HSE predicts that Rb6TeSe5 in P31m has a theoretical energy band gap of 1.79 eV.
GGA-PBEsol gives Nb2TiVS5O3 in Cm a density of states within about 0.4 eV of the Fermi energy of 0.428 states/eV per atom, a degree of spin polarisation around E_F of 53.05 %, a Hill-averaged shear modulus G_H of 43.77 GPa, a Young's modulus (Voigt–Reuss–Hill average) of 114.8 GPa, a highest Gamma-point phonon wavenumber of the calculated cell of 693.9 1/cm and a highest spin moment of any atom of 1.169 μ_B.
r²SCAN gives Zn(Mn) in CrMnPd6 in P4/mmm (site fraction 1/4) a substitutional energy of 0.09 eV.
r²SCAN predicts that Co2AgCu(11-20) surface in R-3m (7.7 Å slab) has a density of states within about 0.2 eV of the Fermi energy of 0.575 states/eV per atom, a degree of spin polarisation around E_F of -46.36 % and a highest spin moment of any atom of 2.077 μ_B.
PET-MAD-S 1.6 (machine-learned potential) gives BaCa2Ti3F18 in Immm a highest Gamma-point phonon wavenumber of the calculated cell of 675.8 1/cm.
GGA-PBEsol predicts that Ag(V) in body-centered cubic V (site fraction 1/54) has a density of states within about 0.4 eV of the Fermi energy of 1.491 states/eV per atom.
PET-OMat-S (machine-learned potential) gives a neutral W-on-Cr antisite in Ta4WCr in P4/mmm (24-atom cell, from the pure elements) an E_form of -0.11 eV.
r2SCAN+SOC gives a neutral Te vacancy (site 1 of 5) in La4BiTe7 in P-4m2 (24-atom cell, from the pure elements) (remark: doubtful: it includes the strain energy of another functional's geometry) an E_form of 1.86 eV.
GGA-PBEsol gives MgTiAu4(0 1 0) surface in Cmmm (17.2 Å slab) a work function φ of 5.00 eV.
r²SCAN predicts that In(Pd) in Y3Pd2Al7 in R-3m (site fraction 1/8) has a density of states within about 0.4 eV of the Fermi energy of 0.422 states/eV per atom.
GGA-PBEsol predicts that a (001) slab of Pb8Te (~10 Å thick, outermost Pb replaced by Sn) has a theoretical energy band gap of 0.00 eV.
HSE12s gives Zr8N3O2 in C2/m a density of states within about 0.4 eV of the Fermi energy of 0.387 states/eV per atom.
r²SCAN predicts that ordered K0.5Na2.5As in Immm has a volume per atom of 30.9 Å^3/atom.
r2SCAN-L predicts that Mg5Zn(1 1 0) surface in P4/mmm (8.9 Å slab) has a work function φ of 3.73 eV.
HSE gives CoCuSn2(11-20) surface in P-6m2 (8.0 Å slab) (remark: doubtful: it includes the strain energy of another functional's geometry) a surface energy per unit area of 0.52 J m-2.
GGA-PBEsol predicts that a neutral Hg-on-Se antisite in Na2HgSe2 in I4/mmm (25-atom cell, from the pure elements) has an E_form of 1.46 eV.
DFT-LDA gives a two-dimensional (2D) nanosheet of ordered GaTe0.5S0.5 in C2/m (thickness 1 layer) a CBM depth below vacuum of 4.35 eV.
r2SCAN+rVV10 predicts that SrGeOSe2(1 0 0) surface in P2_12_12_1 (9.3 Å slab) has a surface energy per unit area of 0.71 J m-2.
GGA-PBEsol gives Ni2Sn3(10-11) surface in R-3c (10.5 Å slab) a surface energy per unit area of 1.09 J m-2.
Measurements on LaCuGa3 (I4mm) find a volume of 19.17 Å³/atom (293 K, diffraction). r²SCAN gives LaCuGa3 in I4mm a volume per atom of 19.1 Å^3/atom.
HISS predicts that Ga substituting for Ge (site 2 of 3) in Ti3Nb3Ge4 in C2 (1 in 12) has a density of states within about 0.4 eV of the Fermi energy of 0.298 states/eV per atom.
HSE predicts that V(Y)^0 (site 1 of 2) in Y3Sc2AlN6 in C2/m (36-atom supercell) (remark: doubtful: the moment doesn't fit the electron count, so bands are partly filled on this k-mesh) has a theoretical largest gap near E_F of 0.951 eV, a theoretical E_gap (HOMO-LUMO) of 0.000 eV, a total spin magnetic moment of the cell of 2 μ_B and a highest spin moment of any atom of 0.443 μ_B.
HSE12 predicts that SnGe2C4Si in I-4 has a strong-absorption edge at α = 10 × 10⁴ cm⁻¹ of 4.594 eV, a power reflection coefficient at 589 nm of 21.87 %, a refractive index at a wavelength of 589 nm of 2.757, an extinction coefficient κ (λ = 589 nm) of 0.000, a refractive index at a wavelength of 193 nm of 4.186 and an extinction coefficient κ (λ = 193 nm) of 1.761.
HSE12s predicts that MgIrRhAl(1 1 0) surface in F-43m (8.5 Å slab) has a work function φ of 4.40 eV.